DFT results

Au in Fm-3m was studied in RPBE, where its elastic stiffness c44 equals 33.44 GPa. When it is measured, the C44 is 42 GPa (fcc). TaHfN in P4/nmm was studied in PET-OMAD-S (machine-learned potential), where its modulus of rigidity (Hill average) equals 71.36 GPa, its Young's modulus E in the Hill approximation equals 189.1 GPa, its elastic stiffness c11 equals 308.0 GPa, its elastic stiffness c12 equals 188.7 GPa, its elastic stiffness c13 equals 120.3 GPa and its elastic stiffness c33 equals 210.0 GPa. Within HSEsol, ordered Mg0.5Zn0.5O in Pmmn is found to have a calculated minimum direct band gap of 3.958 eV. In the lab, Mg0.5Zn0.5O (alloy, P63mc) shows a band gap of 4.5 eV (film). Within PBEsol, PtPdSi in Amm2 is found to have a cell parameter a of 3.554 Å, a lattice parameter b of 11.06 Å, a cell parameter along the c axis of 6.476 Å, a mass per unit volume of 12.90 g/cm^3, a nearest-neighbor distance averaged over all atoms of 2.437 Å and a shortest Pd–X distance (X in the first shell) of 2.380 Å. ferroelectric LiNbO3 was studied in PBE, where its mean atomic volume equals 11 A^3/atom. As measured, it has a volume of 10.62 Å³/atom (293 K, diffraction). PdNi in R-3m (+2% (0001) biaxial strain) was studied in WC, where its calculated Eg equals 0.0 eV. Within MACE-MPA-0 (machine-learned potential), Ga5PSb4 in Imm2 is found to have a minimum optical phonon frequency ω_min at the Γ point (imaginary modes negative) of 47.45 cm^-1. MnFe3 in P-6m2 was studied in WC (remark: doubtful), where its mean magnitude of the group velocity on the Fermi surface equals 3.410 10⁵ m/s. PdS in P4_2/mmc was studied in PET-OMat-S (machine-learned potential), where its elastic stiffness c44 equals 17.00 GPa, its Voigt-Reuss-Hill Poisson ratio ν_VRH equals 0.399, its isotropic aggregate VP equals 4.540 km/s, its vt (polycrystal) equals 1.861 km/s and its Debye characteristic temperature from elastic data equals 233.8 K. Within LDA, Nb8C5N in Cmmm (-1.5% (010) biaxial strain) is found to have a longest N bond length in the first coordination shell of 2.150 Å and a strain along the (010) plane normal of 0.846 %. Within PBEsol, SrTiO3 in Amm2 is found to have a me* of 0.56 m₀. When SrTiO3 (Pm-3m) is measured, the electron mass is 1.8 mₑ (roughly, a density-of-states mass, at light doping, below 9 K, from the electronic specific heat, on Nb-doped single crystals). Within HSE06, an ultrathin sheet of Hf2TiS3Se3 (with the lattice vectors of Hf2ZrS3Se3) is found to have an ionization energy of 6.3 eV. Within rev-vdW-DF2, ordered Ga0.5Al0.5BN2 in P3m1 is found to have an average DOS within approximately ±0.2 eV of the Fermi level of 0.170 states/eV per atom. Within PET-OMat-S (machine-learned potential), ordered Fe2Sb0.5As0.5 in P4mm is found to have a minimum optical phonon frequency ω_min at the Γ point (imaginary modes negative) of 94.78 cm^-1. ZnSiS3 in R3c (+2% uniaxial strain along [0001], other dimensions held) was studied in PBE, where its calculated Eg equals 0.2 eV. Within LDA, CuPt-ordered In0.5Ga0.5Sb is found to have a mean atomic volume of 31 A^3/atom.